Compound  Symmetry  System  Method  Remark  Result  experiment
AlGa$_{2}$NO$_{7}$  #8  -  TASK  doubtful  hole mass (harmonic mean over directions) 2.834 m_e  -
D022 tantalum trialuminide  -  under biaxial strain of -0.5% in the (100) plane  DFT (r2SCAN)  -  volume 15.5 Å³ per atom  unstrained TaAl3 (I4/mmm): volume = 15.75 Å³/atom (293 K, diffraction)